Calculated properties

With DFT (LDA), we obtain for B2 CoFe (Pm3̄m, No. 221) (under 12 GPa) (remark: without LO-TO splitting) a maximum zone-center phonon frequency (no LO-TO splitting) of 258 cm⁻¹.
Calculations on CaF2-type cobalt disilicide ((001) biaxial strain, ε = -1%) with SevenNet-l3i5 (machine-learned potential) (remark: without LO-TO splitting) yield a maximum zone-center phonon frequency (no LO-TO splitting) of 311 cm⁻¹.
With MACE-MPA-0 (machine-learned potential), we obtain for Ca₂SbTaO₆ (I4/m, No. 87) (remark: without LO-TO splitting) a maximum zone-center phonon frequency (no LO-TO splitting) of 771 cm⁻¹.
With MACE-MPA-0 (machine-learned potential), we obtain for GaScO₃ (R3̄c, No. 167) (lattice fixed to that of InScO₃) (remark: without LO-TO splitting) a maximum zone-center phonon frequency (no LO-TO splitting) of 572 cm⁻¹.
Calculations on HfTiO4 (I-4m2) (+2.4% biaxial strain in the (001) plane, other dimensions held) with MACE-MPA-0 (machine-learned potential) (remark: without LO-TO splitting) yield a maximum zone-center phonon frequency (no LO-TO splitting) of 544 cm⁻¹.
With MACE-MPA-0 (machine-learned potential), we obtain for Ga3AlAs4 (Cm) (+0.5% biaxial strain in the (001) plane) (remark: without LO-TO splitting) a maximum zone-center phonon frequency (no LO-TO splitting) of 329 cm⁻¹.
With PET-MAD-S 1.6 (machine-learned potential), we obtain for Na₂LiTe₃ (Cmcm, No. 63) (remark: without LO-TO splitting) a maximum zone-center phonon frequency (no LO-TO splitting) of 209 cm⁻¹.
Calculations on AsBNP (P3m1, No. 156) with PET-OMat-S (machine-learned potential) (remark: without LO-TO splitting) yield a maximum zone-center phonon frequency (no LO-TO splitting) of 647 cm⁻¹.
Calculations on ordered Cd₀.₅Zn₀.₅S₀.₅Se₀.₅ (P3m1, No. 156) with PET-OMat-S+D3(BJ) (machine-learned potential) (remark: without LO-TO splitting) yield a maximum zone-center phonon frequency (no LO-TO splitting) of 297 cm⁻¹.
Calculations on 4H-silicon carbide with MACE-MPA-0 (machine-learned potential) (remark: without LO-TO splitting) yield a maximum zone-center phonon frequency (no LO-TO splitting) of 878 cm⁻¹. Experimentally, SiC (3C (zinc blende), F-43m) has a highest zone-centre phonon of 797.5 cm⁻¹ (292 K, FTIR reflectance).
Calculations on tungsten trioxide (Pm3̄m, No. 221) (+1.6% biaxial (110) strain at constant perpendicular cell length) with PET-OMat-S (machine-learned potential) (remark: without LO-TO splitting) yield a maximum zone-center phonon frequency (no LO-TO splitting) of 570 cm⁻¹.
With PET-MAD-S 1.6 (machine-learned potential), we obtain for La₃YC (Pm3̄m, No. 221) (remark: without LO-TO splitting) a maximum zone-center phonon frequency (no LO-TO splitting) of 163 cm⁻¹.
With rev-vdW-DF2, we obtain for 1T-tin diselenide (+1% uniaxial deformation along [11̄00]) (remark: without LO-TO splitting) a maximum zone-center phonon frequency (no LO-TO splitting) of 227 cm⁻¹.
With DFT-PBE, we obtain for ordered CaZr₀.₅Hf₀.₅O₃ (R3m, No. 160) (remark: without LO-TO splitting) a maximum zone-center phonon frequency (no LO-TO splitting) of 832 cm⁻¹.
Calculations on ordered InSe₀.₅S₀.₅ (P6̄m2, No. 187) with SevenNet-0+D3(BJ) (machine-learned potential) (remark: without LO-TO splitting) yield a maximum zone-center phonon frequency (no LO-TO splitting) of 284 cm⁻¹.
With PET-OMAD-S (machine-learned potential), we obtain for an isolated sheet of ordered TlCl₀.₅I₀.₅ (isotropic in-plane strain of +1.5%) (remark: without LO-TO splitting) a maximum zone-center phonon frequency (no LO-TO splitting) of 149 cm⁻¹.
With vdW-DF2, we obtain for PtSeTe (P3m1, No. 156) (under 0.5 GPa) (remark: doubtful: it relaxed to a cell whose proportions differ from the given one's by over 8%; without LO-TO splitting) a maximum zone-center phonon frequency (no LO-TO splitting) of 171 cm⁻¹.
Calculations on indium nitride with vdW-DF-cx (remark: without LO-TO splitting) yield a maximum zone-center phonon frequency (no LO-TO splitting) of 539 cm⁻¹. When InN (F-43m) is measured, the highest zone-centre phonon is 457 cm⁻¹ (film, Raman scattering).
Calculations on Si₂CGe (P4̄m2, No. 115) (+2% biaxial (001) strain at constant perpendicular cell length) with DFT-PBE (remark: without LO-TO splitting) yield a maximum zone-center phonon frequency (no LO-TO splitting) of 582 cm⁻¹.
Calculations on CoCuAl (F4̄3m, No. 216) with PET-OMat-S (machine-learned potential) (remark: without LO-TO splitting) yield a maximum zone-center phonon frequency (no LO-TO splitting) of 299 cm⁻¹.
With DFT-r2SCAN, we obtain for lanthanum yttrium oxide (P3̄m1, No. 164) (remark: without LO-TO splitting) a maximum zone-center phonon frequency (no LO-TO splitting) of 551 cm⁻¹.
With PET-OMat-S (machine-learned potential), we obtain for Re₂MoO₉ (Cmmm, No. 65) (remark: without LO-TO splitting) a maximum zone-center phonon frequency (no LO-TO splitting) of 764 cm⁻¹.
With DFT-PBEsol, we obtain for CsCl-type nickel monosilicide (remark: without LO-TO splitting) a maximum zone-center phonon frequency (no LO-TO splitting) of 232 cm⁻¹. When NiSi (Pnma) is measured, the highest zone-centre phonon is 398 cm⁻¹ (film, Raman scattering at room temperature).
Calculations on ordered Mg₀.₅Zn₀.₅Al₂O₄ (F4̄3m, No. 216) with DFT-PBE (remark: without LO-TO splitting) yield a maximum zone-center phonon frequency (no LO-TO splitting) of 737 cm⁻¹.